DFT results

DSH predicts that potassium gold sulfide (KAuS2) (space group P4/mbm, No. 127) has a calculated electronic band gap of 2.55 eV.

In the lab, CdTe (P63mc) shows a band gap of 1.47 eV (film, UV-Vis absorption). LDA predicts that wurtzite CdTe (space group P63mc) (+1% uniaxial strain along [0001]) has a calculated electronic band gap of 0.59 eV.

HISS gives CuSn2 intermetallic (space group Fm-3m, No. 225) a calculated electronic band gap of 0.00 eV.

r2SCAN+D3(BJ) predicts that magnesium mercury germanide (Mg2HgGe) (space group Fm-3m, No. 225) has a calculated electronic band gap of 0.00 eV.